DFT results

crystal; symmetry; method; result; lab value
orthorhombic ordered Hf₀.₅Ti₁.₅Sb; Pmc2₁; r2SCAN meta-GGA; "number of electrons in occupied 5d states per Hf atom 3.3; centre of gravity of the occupied Hf 5d states with respect to the Fermi energy -2.13 eV; number of electrons in occupied 3d states per Ti atom 3.1; centre of gravity of the occupied Ti 3d states with respect to the Fermi energy -1.32 eV; number of electrons in occupied 5s states per Sb atom 1.5; centre of gravity of the occupied Sb 5s states with respect to the Fermi energy -10.49 eV"; -
monoclinic CsCeI₄; C2/c; r2SCAN+U; "NN Ce–I separation 3.27 Å; NN Cs–I separation 3.88 Å"; -
tetragonal MnIr₃; I4/mmm; r2SCAN meta-GGA; "Mn-3d N(EF) per eV per Mn atom 0.57; Ir-5d N(EF) per eV per Ir atom 0.88"; -
monoclinic Ca₂ScF₇; P2₁/c; r2SCAN meta-GGA; second-order elastic constant C46 1.7 GPa; -
NaTiIO6; P-31c; HSE06 hybrid DFT; computed bandgap 3.87 eV; -
trigonal RbNaPuF₆; P-31c; r2SCAN+U; "NN Pu–F separation 2.16 Å; NN Na–F separation 2.31 Å; NN Rb–F separation 2.83 Å"; -
hexagonal Sc₂Pt; P-62m; r2SCAN meta-GGA; atomic volume 20.4 A^3/atom; Sc2Pt (Pnma): volume = 20.24 Å³/atom (diffraction)
tetragonal Y₂Cu₃Ga₅; P-4m2; r2SCAN meta-GGA; "second-order elastic constant C11 170 GPa; second-order elastic constant C12 45.4 GPa; second-order elastic constant C13 74.0 GPa; second-order elastic constant C33 159 GPa; second-order elastic constant C44 40.3 GPa; second-order elastic constant C66 42.6 GPa"; -